Simulation summary

## Cs6Fe4O7Se2 (P-3m1)
r2SCAN+rVV10 results
E_f: -1.6 eV per atom

## yttrium tetraboride (YB4) (P4/mbm), compare: elements
PBEsol results
volume V from the PBE functional revised for solids (PBEsol): 9.95 A^3/atom
PBEsol formation energy: -0.625 eV per atom
measured: volume 10.16 Å³/atom (diffraction), formation enthalpy -261.7 kJ/mol, or -0.5425 eV/atom (UB4 type, 298 K, reaction calorimetry with Pt)

## cubic perovskite barium zirconate
r2SCAN results
shear modulus G: 100.6 GPa
Young's modulus of elasticity: 250 GPa
measured: shear modulus 103 GPa, Young's modulus 240.5 GPa (polycrystal, 96% dense, 298 K)

## MgMoO4·H2O (P-1)
r2SCAN results
oxidative stability limit versus magnesium: 3.39 V
reduction limit V_red (vs. Mg): 1.81 V
specific capacity for magnesium removal in the first oxidation step: 265 mAh/g
specific capacity for the first step of reduction by magnesium: 133 mAh/g
voltage window width ΔV (vs. Mg): 1.58 V

## ramsdellite titanium dioxide (Pnma), no spin
r2SCAN+U results
E_f: -3.2 eV per atom
measured: TiO2 (rutile, P42/mnm): formation enthalpy -225.7 kcal/mol

## YTl2 (Imma)
r2SCAN results
net magnetization: 0.0 μB per atom

## SrGeO3 (Pm-3m)
r2SCAN results
B_0: 193 GPa
measured: bulk modulus 203 GPa (powder, synchrotron X-ray diffraction at 22-55 GPa)

## MnTaNbO6 (P42nm)
r2SCAN+U results
site magnetic moment (max.): 4.18 μ_B
magnetisation μ_0M: 0.00 T
energy by which FM order is favored over the best competing order: -6 meV per magnetic atom